ZrSnS4, sheet by PBE => computed energy gap 0.32 eV
GaSc3O6 (R3, #146) by GW (G0W0 from PBE) => computed energy gap 6.46 eV
TaNb4N5 (R-3m, #166) by r2SCAN (remark: doubtful: it includes the strain energy of another functional's geometry) => ΔEf -1.08 eV atom⁻¹
V2STe2 (P3m1, #156) by PBE => ΔEf -0.41 eV atom⁻¹
zirconium ditelluride (ZrTe2), sheet by PBE (remark: without LO-TO splitting) => highest phonon wavenumber at q = 0 (without LO–TO splitting) 210 cm^-1
Cd3Be3S5Se (P3m1), +2% uniaxial strain along [0001], other dimensions held by r2SCAN => computed lowest direct bandgap 1.934 eV
AgAlAs2P2 (C2, #5), external pressure of 0.5 GPa by HSE06@PBE => computed lowest direct bandgap 1.887 eV
AuScO2 (P6_3/mmc, #194) by GW (G0W0 from PBE) (remark: doubtful: the step to a band edge, which was taken from another method's bands, may not hold here) => computed lowest direct bandgap 3.279 eV
IrNi2Si6 (Immm, #71), in the unit cell of CoNi2Si6 by PBE => density of states N(E) averaged over approximately EF ± 0.2 eV 0.145 states/eV per atom
KLaHf2O6 (Pmm2) by PBEsol => effective mass of electrons 0.63 m_e
SrIrCd4 (Pmma), +3% biaxial strain in the (001) plane by WC => density of states N(E) averaged over approximately EF ± 0.4 eV 0.449 states/eV per atom
Cd2SSe (R3m, #160) by PBEsol => C33 89.90 GPa, C44 13.96 GPa, ν (Hill average) 0.368, longitudinal sound speed in the polycrystalline material 3.866 km s⁻¹, isotropic aggregate VS 1.765 km s⁻¹, elastic Debye temperature θD 198.8 K
Sb2POI (P4/nmm, #129) by LDA (remark: doubtful) => density of states N(E) averaged over approximately EF ± 0.2 eV 0.107 states/eV per atom
Sc2ZrAs2Se2 (Pmmm, #47), under biaxial strain of +3% in the (010) plane by PBEsol => unit cell dimension a 5.495 Å, cell length b 5.312 Å, c 5.526 Å, volumetric mass density 5.033 g/cm³, mean nearest-neighbour distance 2.669 Å, shortest Se–neighbor distance in the first coordination shell 2.656 Å
Al2PAs (P-4m2, #115), in the unit cell of Ga2PAs by MACE-MPA-0 (machine-learned potential) (remark: without LO-TO splitting) => highest phonon wavenumber at q = 0 (without LO–TO splitting) 379 cm^-1
LaPrZn6Si4 (P6/mmm, #191), under biaxial strain of +1.2% in the (0001) plane by PBEsol => unit cell dimension a 5.525 Å, c 7.944 Å, volumetric mass density 6.202 g/cm³, mean nearest-neighbour distance 2.651 Å, shortest Zn–neighbor distance in the first coordination shell 2.541 Å, longest Zn bond length in the first coordination shell 2.763 Å
AlGaP2 (P-4m2) by TPSS => mean atomic volume 20.6 Å^3/atom
manganese metavanadate (MnV2O6) (C2/m, #12) by PBE => unit cell dimension a 10.06 Å, cell length b 3.494 Å, c 7.040 Å, volumetric mass density 3.417 g/cm³, mean nearest-neighbour distance 1.758 Å, conventional unit cell angle β 96.92 deg
YTaO4 (Cmmm), at 7.5 GPa by WC => computed energy gap 2.72 eV; vs measured: YTaO4 (phase not stated): optical gap 5.1 eV (undoped, absorption and luminescence spectra)
BeZnS2 (P3m1, #156), under biaxial strain of +3% in the (0001) plane by HSE06@PBE => computed energy gap 4.19 eV
CoSi (Pnma) by PBE (remark: doubtful: it includes the strain energy of another functional's geometry) => total energy with respect to the Pmmn structure -101.9 meV atom⁻¹
CdMn3Se4 (P-3m1, #164), external pressure of 1.5 GPa by PBEsol (remark: doubtful: the gap is so narrow that the bands may be crossed or inverted) => computed energy gap 0.10 eV
LaNbO4 (Cmmm) by PBEsol => computed energy gap 1.98 eV; vs measured: LaNbO4 (C2/c): optical gap 4.35 eV (from a fit that allows for excitons, at an unstated temperature, by diffuse reflectance, on a powder)
ScY2AlO6 (Cm, #8) by MACE-MPA-0 (machine-learned potential) => frequency of the lowest Γ-point optical mode (negative values denote imaginary frequencies) 67.92 cm^-1
Ca2ZrTiO4S2 (I4mm, #107) by r2SCAN => computed energy gap 2.70 eV
Na2H6SeSO10 (P1, #1) by r2SCAN => frequency of the lowest Γ-point optical mode (negative values denote imaginary frequencies) 53.69 cm^-1, mean high-frequency relative permittivity 2.228, mean long-wavelength refractive index 1.493
Ge5HfN8 (Pm) by PET-OMat-S (machine-learned potential) (remark: without LO-TO splitting) => highest phonon wavenumber at q = 0 (without LO–TO splitting) 911 cm^-1
CoPtNi2 (P2/m, #10) by MACE-MPA-0 (machine-learned potential) => mean atomic volume 12.4 Å^3/atom
Mo2GaC MAX phase (P6_3/mmc, #194) by r2SCAN => mean atomic volume 13.3 Å^3/atom
Zr6AlSiC4 (P-6m2, #187) by PBEsol => mean atomic volume 15.2 Å^3/atom
PbCaHf2O6 (P4/mmm, #123) by PBE => ΔEf -2.88 eV atom⁻¹
RhCo (Fd-3m, #227) by PBEsol (remark: doubtful) => relative energy vs. R-3m ordering -8.353 meV atom⁻¹